C14H18O6 (P-1): theory against experiment

Volume. Calculations give 8.21 Å³/atom with r2SCAN+rVV10. Measurements give 8.98 Å³/atom (296 K, diffraction).